Calculated properties

We ran DFT-PBEsol on Sr$_{2}$YAgS$_{4}$ (P2/m, #10) and found that its hole eff. mass (directional harmonic avg.) is 0.542 m0, its isotropic shear modulus μ (Hill approximation) is 28.64 GPa, its Young's modulus (Voigt–Reuss–Hill average) is 74.83 GPa, its Poisson's ratio (Hill) is 0.306 and its longitudinal wave velocity of the polycrystalline aggregate is 4.804 km/s. When wurtzite SiGe (+2.4% shear strain between [11-20] and [0001]) is calculated with GFN1-xTB (tight binding) (remark: without LO-TO splitting), the highest-frequency Γ mode without LO–TO splitting is 333 cm-1. As measured, Si0.5Ge0.5 (diamond-type random alloy, Fd-3m) has a highest zone-centre phonon of 490 cm⁻¹ (film, 300 K, Raman scattering). When NaBiHf2O6 (Imm2) (+2% uniaxial strain along [001]) is calculated with hybrid DFT (HSE06) (remark: without LO-TO splitting), the highest-frequency Γ mode without LO–TO splitting is 803 cm-1. When hexagonal Li3Sb (P63/mmc) is calculated with DFT-PBEsol, the length of lattice vector a is 4.637 Å, the unit cell dimension c is 8.249 Å, the volumetric mass density is 3.082 g/cc and the mean NN distance is 2.678 Å. Experimentally, it has a = 4.71, c = 8.326 Å (α) and a density of 2.96 g/cm³ (α, Na3As type, high-temperature modification). When Rb$_{2}$CaMgAs$_{2}$ (P$\bar{4}$m2, #115) (on the lattice of K2CaMgAs2) is calculated with DFT (r2SCAN), the mean NN distance is 3.028 Å and the average Rb-site bond length (14 nearest neighbors) is 3.801 Å. We ran RS-DDH on CdZnSi2SbP3 (P1) (at 2 GPa) and found that its calculated smallest direct gap is 1.450 eV. We ran hybrid DFT (HSE06) on W3Rh5 (Amm2) (at 6 GPa) and found that its DOS near E$_{F}$ (about ±0.2 eV) is 0.569 states/eV per atom. When RuPSe (P2$_{1}$/c, #14) is calculated with DFT (r2SCAN), the mean atomic volume is 16.4 Å³/atom.